Simulation summary

## 8H-zinc sulphide, [0001] axis strained uniaxially by +1%
Stillinger-Weber (force field) results
atomic volume: 19.8 Å3/atom
experiment: unstrained ZnS (8-layer polytype, P63mc): volume = 19.71 Å³/atom (diffraction)

## Ge2BiSbTe5 (Cm), -1.5% biaxial strain in the (001) plane
PET-MAD-S 1.6 (machine-learned potential) results
atomic volume: 32.0 Å3/atom